r2SCAN run on CaAgSb in Pnma (remark: without LO-TO splitting) finished: ω_max(Γ) = 211 1/cm
r2SCAN run on NiSi4 in P-3m1 finished: formation energy per atom = -0.09 eV atom⁻¹
r2SCAN run on TaVH4 in I4_1/amd finished: volume = 7.1 Å3/atom
r2SCAN+rVV10 run on Rb2MgGeSe4 in C2 finished: magnetization M = 0.00 Bohr magnetons per atom
r2SCAN run on Mg6SbPN2 in P4/mmm finished: formation energy per atom = -0.80 eV atom⁻¹
r2SCAN run on TlNp2S6 in Immm finished: ρ_calc = 6.37 g/cc, E_hull (compound itself excluded from the hull) = -1 meV atom⁻¹, cohesive energy = 4.54 eV atom⁻¹, density of states at the Fermi level = 0.51 per eV per atom
an independent-particle absorption spectrum (r2SCAN, shifted to HSE06's gap) run on TlSbS2 in Pm, gap: HSE06, wavelength: 589, thickness: 500 finished: computed absorption onset offset E_onset − E_g = 0.18 eV, difference in optical absorption threshold between polarizations = 0.38 eV, optical absorption coefficient α at 589 nm = 21.85 per μm, theoretical maximum solar cell efficiency for a film 500 nm thick = 25.3 %, n at 589 nm = 4.08, Δn(589 nm) = 1.375
r2SCAN run on Ti4Re3Al in Im-3m finished: magnetization M = 0.00 Bohr magnetons per atom
r2SCAN run on BeS2 in I-42d finished: computed bandgap = 0.64 eV
r2SCAN run on ScInF6 in Fm-3m finished: magnetization M = 0.00 Bohr magnetons per atom
r2SCAN run on cesium zirconium iodide in Fm-3m finished: volume = 46.0 Å3/atom
r2SCAN run on BaVO2(PO4) in C2 finished: volume = 14.2 Å3/atom [expt.: BaVO2(PO4) (P21/c): volume 13.70 Å³/atom (diffraction)]
HSE06 run on NaBaInAs2 in C2/m finished: volume = 30.2 Å3/atom
r2SCAN, from the optical spectrum run on CaMgCd2 in Fm-3m finished: plasma frequency of the conduction electrons = 6.13 eV
PBE run on Zr11Ga5 in I422 finished: magnetization M = 0.00 Bohr magnetons per atom
PBEsol run on Mg6PdCd2 in P-62m finished: e-ph-limited resistivity at 300 K, minimised over current direction = 7.43 μΩ-cm, ρ_max/ρ_min over crystal directions = 1.36, electron-phonon resistivity at 77 K in the Ziman approximation = 1.44 μΩ-cm, phonon-limited temperature coefficient of resistivity α (300 K) = 0.36 % per K, τ_Drude(300 K) = 16.4 fs, PBEsol plasma energy = 6.05 eV
r2SCAN run on Li3Pd2Pt in R-3c finished: formation energy per atom = -0.49 eV atom⁻¹
r2SCAN run on Ta6CuGe in Pm-3 finished: magnetization M = 0.00 Bohr magnetons per atom
PBEsol run on NaCuH3 in Pm-3m finished: magnetization M = 0.00 Bohr magnetons per atom
r2SCAN+rVV10 run on B2 thorium monoantimonide finished: magnetization M = 0.34 Bohr magnetons per atom
r2SCAN run on lithium chloride in Pm-3n finished: volume = 25.6 Å3/atom [expt.: LiCl (Fm-3m): volume 17.00 Å³/atom (diffraction)]
r2SCAN run on Sn4P3S in Pm-3m, (310) facet finished: surface energy σ = 0.43 J/m^2
r2SCAN+rVV10 run on CsBaP in P6_3/mmc finished: computed smallest direct gap = 1.13 eV
r2SCAN run on AgAuZn2 in Fm-3m finished: volume = 15.5 Å3/atom [expt.: volume 15.60 Å³/atom (diffraction)]
r2SCAN run on NbB2 in P63/mmc finished: volume = 10.5 Å3/atom
an independent-particle absorption spectrum (r2SCAN, shifted to HSE06's gap) run on RbTe in Pbam (remark: by direct transitions alone, 0.59 eV above the indirect gap) finished: photon energy at which the absorption coefficient reaches 1 μm⁻¹ = 2.20 eV
r2SCAN, of the electrons alone, at long wavelengths run on NaGaSeS in Fmmm finished: linear birefringence = 0.392, index of refraction (n) = 2.326
r2SCAN+rVV10, from the Fermi surface run on YTl6H in P4/nmm finished: mean free-carrier plasma frequency ω_pl = 4.74 eV
PBEsol run on Ti4CuInC2 in P-6m2 finished: volume = 13.6 Å3/atom
HSE06 run on ZnGa2GeO6 in R3 finished: volume = 9.6 Å3/atom
r2SCAN+rVV10, from the optical spectrum run on Li2BC in P6_3/mmc finished: plasma frequency of the conduction electrons = 5.26 eV
r2SCAN+rVV10 with independent particles and HSE06's gap, at long wavelengths run on orthorhombic SiS2 in Ibam finished: long-wavelength birefringence in the independent-particle approximation = 0.198, independent-particle refractive index in the long-wavelength limit = 2.07